crystal; space group; functional; volume [Å³ per atom]; lab value
KNiMn3O8; R-3m; r2SCAN+U; 14; -
Zr2IBr3; R3; r2SCAN+rVV10; 30; -
RaCd2As2; P6_3/mmc; HSE06; 29; -
Ca4Mg4Co3H19; R3m; r2SCAN; 10; -
NbMn2B2C; Cmmm; PBE; 9; -
SmRh; Pnma; PBE; 22; SmRh (Pm-3m): volume 20.78 Å³/atom (diffraction)
Zr2CH; P3m1; r2SCAN; 13; -
Cd5Au2I10Br2; C2; PBE; 81; -